Calculations on YLuRu4Ge2Si2 [Amm2] with AM05 yield a cell volume per atom of 16.6 Å3/atom. With PET-MAD-S 1.6 (machine-learned potential), we obtain for 6H-SiC [#186] (+1% biaxial strain in the (10-10) plane) a cell volume per atom of 10.5 Å3/atom. Experimentally, unstrained SiC (6-layer polytype, P63mc) has a volume of 10.36 Å³/atom (diffraction).